Calculated properties

* calcium tin fluoride Ca2SnF8 in C2/m: MS-B86bl average volume per atom 15 Å³ per atom
* Na-Rh compound Na2Rh in Fm-3m: r2SCAN average volume per atom 26 Å³ per atom
* W5Au in Cmmm: PBEsol+SOC calculated bandgap 0.0 eV
* Pd-Cu-In compound Pd2Cu3In3 in P-62m: PET-OMat-S (machine-learned potential) (remark: doubtful: it relaxed to a cell whose proportions differ from the given one's by over 8%) G_VRH 21.52 GPa, polycrystalline Young's modulus (Hill) 60.11 GPa, C11 124.0 GPa, C12 86.59 GPa, C13 90.69 GPa, C33 99.62 GPa
* rhombohedral KNbO3 in R3m, +1.6% biaxial strain in the (11-20) plane: HSE06 calculated direct band gap 4.635 eV
* CuGaSe2 in Pm, at 0.5 GPa: r2SCAN+D3(BJ) average volume per atom 21 Å³ per atom [measured: CuGaSe2 (I-42d) at ambient pressure: volume = 21.76 Å³/atom (293 K, diffraction)]
* AgAuIn2Te4 in Fmm2: MS2 (remark: doubtful: it includes the strain energy of another functional's geometry) formation enthalpy -0.2 eV per atom
* rock-salt BaO, (001) biaxial strain, ε = +2.4%: r2SCAN+D4 strain energy Es 9.578 meV per atom, mean in-plane stress (negative in compression) 3.043 GPa
* La2PTe in R-3m: SG4 average volume per atom 29 Å³ per atom
* NbZrCN in R3m, on the lattice of VZrCN: HSE06 calculated bandgap 0.0 eV
* sodium magnesium arsenide NaMgAs in F-43m, at the lattice parameters of NaMgSb: M08-HX calculated bandgap 2.9 eV
* V-Pd compound V8Pd in I4/mmm, pressure: 4.5 GPa: HSE06 average volume per atom 13 Å³ per atom
* LaHBr2 in R3m: rVV10 formation enthalpy -1.8 eV per atom
* Pt-Ag compound Pt3Ag5 in R-3m: PBEsol (remark: doubtful) D(E) averaged from about 0.2 eV below to about 0.2 eV above EF 0.384 states/eV per atom
* Co-Ni-Ag-Ir compound CoNiAgIr in Pmm2, uniaxial strain ε = +0.5% along [010]: vdW-DF-cx net magnetic moment μ 0.7 μ_B/atom
* NaSr2O6I in R-3: MN15 calculated bandgap 6.6 eV
* tin lead oxide Sn3PbO6 in R3: r2SCAN average volume per atom 18 Å³ per atom
* In2Al5P3As4 in R3m, -3% uniaxial strain along [0001]: r2SCAN a-axis length 4.067 angstrom, length of lattice vector c 67.24 angstrom, ρ 3.916 g/cm3, average nearest-neighbour interatomic distance 2.418 angstrom, shortest Al–neighbor distance in the first coordination shell 2.326 angstrom, maximum distance from Al to its first-shell neighbors 2.466 angstrom
* gallium aluminum arsenide GaAl2As3 in Imm2, pressure: 3 GPa: PBEsol average volume per atom 22 Å³ per atom
* CsSbCl6 in R-3: mBEEF (remark: doubtful) hole conductivity effective mass (directional harmonic mean) 7.318 m_e
* silver cadmium iridium hydride AgCdIrH6 in F-43m: BLYP+D3(BJ)+SOC (remark: doubtful) me* 1.38 m_e
* SrFe2SiP in I4mm, at the lattice parameters of CaFe2SiP: MACE-MPA-0 (machine-learned potential) frequency of the lowest Γ-point optical mode (negative values denote imaginary frequencies) 164.7 cm⁻¹
* ordered ZnSe0.625Te0.375 in P3m1: PBEsol frequency of the lowest Γ-point optical mode (negative values denote imaginary frequencies) 22.14 cm⁻¹, mean κ_lat (T = 300 K) 8.657 W/mK, in-plane (⊥ c) lattice thermal conductivity at room temperature 9.606 W/mK, κL along the c axis at room temperature 6.760 W/mK, mean phonon thermal conductivity κph at room temperature, excluding phonon-isotope scattering 8.989 W/mK
* indium gallium aluminum antimonide InGa2AlSb4 in P3m1: r2SCAN ρ 5.224 g/cm3, average nearest-neighbour interatomic distance 2.685 angstrom, a-axis length 4.403 angstrom, length of lattice vector c 14.55 angstrom, mean Sb-site bond distance (CN = 4) 2.708 angstrom
* W-Pd-Pt compound WPdPt in Cmcm, (100) biaxial strain, ε = +2.4%: vdW-DF3-opt1 D(E) averaged from about 0.2 eV below to about 0.2 eV above EF 0.647 states/eV per atom
* Ga2FeAsS3 in Cm, at the lattice parameters of Ga2AlAsS3: HSE06 max. atomic spin moment ms 3.836 Bohr magnetons
* Rb2Cu2TeSe in Amm2: HSE06 calculated bandgap 2.5 eV
* Al2PAs in R-3m: r2SCAN (remark: without LO-TO splitting) highest Γ-point phonon frequency 427 cm⁻¹
* TaNi6Ga in P-6m2: HSE06 D(E) averaged from about 0.2 eV below to about 0.2 eV above EF 0.302 states/eV per atom
* Cu-Ga compound Cu8Ga in I4/mmm: SG4 formation enthalpy -0.1 eV per atom
* Ca3Al3Si2TaO14 in P321: PBEsol G_VRH 44.97 GPa, polycrystalline Young's modulus (Hill) 118.7 GPa, C11 151.8 GPa, C12 75.91 GPa, C13 78.33 GPa, C33 235.8 GPa
* Ti3TaAl2C2 in P3m1: HSE06 D(E) averaged from about 0.2 eV below to about 0.2 eV above EF 0.252 states/eV per atom